PbScBa2O6 [Fm-3m], neutral scandium vacancy, relative to the pure elements, supercell of 40 atoms by DFT (PBEsol) => formation energy E_f 13.94 eV
magnesium pyrovanadate(110) slab [C2/m], 5.0-Å-thick slab by DFT (PBEsol) => EA 4.69 eV
Rh3Cr(0001) slab [P6_3/mmc], 4.2-Å-thick slab by DFT (PBEsol) => work function Φ 5.05 eV
In6P4AsSb [C2] by DFT (PBEsol) => calculated electronic gap between occupied and empty levels 0.115 eV
Cu4HgP2 [C2/m] by PET-OMAD-S (machine-learned potential) => volume 16.9 A^3/atom
PbMg2S3(11-20) slab [P-3m1], 9.5-Å-thick slab by DFT (PBEsol) => calculated band gap 0.78 eV
Gd2O3 [Ia-3], Mo substituting for Gd (site 2 of 2), 1 in 16 by HISS (remark: doubtful) => calculated largest eigenvalue gap in the neighborhood of the Fermi level 3.146 eV [measured: undoped Gd2O3 (Ia-3): band gap 5.4 eV (at an unstated temperature)]
Sn2V(101) slab [I4/mcm], 10.3-Å-thick slab by MACE-MPA-0 (machine-learned potential) => E_surf 0.87 J m⁻²
MoNaF6(001) slab [Fm-3m], 4.2-Å-thick slab by r2SCAN meta-GGA => E_surf 0.06 J m⁻²
GaCuTi4N2 [P-6m2], neutral copper self-interstitial, relative to the pure elements, supercell of 32 atoms by DFT-LDA (remark: doubtful: it includes the strain energy of another functional's geometry) => formation energy E_f -0.86 eV
AlFeLa2O6(100) slab [I4/m], 10.8-Å-thick slab by DFT (PBEsol) (remark: not the ground state) => E_surf 1.07 J m⁻²
BaPbTa2O6 [Cmmm], N substituting for O (6-fold site), 1 in 18 by SevenNet-l3i5 (machine-learned potential) => energy of substitution 2.35 eV